When orthorhombic ScO(NO3) (Cmme) is calculated with rev-vdW-DF2, the net magnetization is 0.0 μB per atom.
When NaYSiO4 (Pnma) is calculated with an estimate of Ce³⁺'s light (r2SCAN+U ΔSCF and a learned potential's force constants), the estimated Stokes shift for trivalent cerium is 0.35 eV and the predicted full width at half maximum of each of the two Ce³⁺ emission sub-bands at 300 K is 251 meV.
We ran r²SCAN on tetragonal HfNi3 (I4/mmm) and found that its volume is 13 A^3/atom.
When monoclinic BiS2 (C2/m) is calculated with r2SCAN+rVV10, the calculated E_g is 1.3 eV. Measurements on it find an optical gap of 1.1 eV (at an unstated temperature, by UV-Vis-NIR spectroscopy).
When monoclinic Nb2Mn2FeSi (C2/m) is calculated with r²SCAN, the incompressibility is 187 GPa.
We ran r²SCAN on orthorhombic SrLu2O4 (Pnma) and found that its incompressibility is 136 GPa.
When rhombohedral GaS (R-3m) is calculated with r2SCAN+rVV10, the density ρ is 3.91 g/cm^3, the energy relative to the most stable decomposition products is 6 meV/atom and the crystal binding energy relative to isolated atoms is 3.82 eV atom⁻¹. As measured, GaS (P63/mmc) has a density of 3.86 g/cm³ (298 K).
We ran r²SCAN on cubic ZrNbRu2 (Fm-3m) and found that its incompressibility is 216 GPa.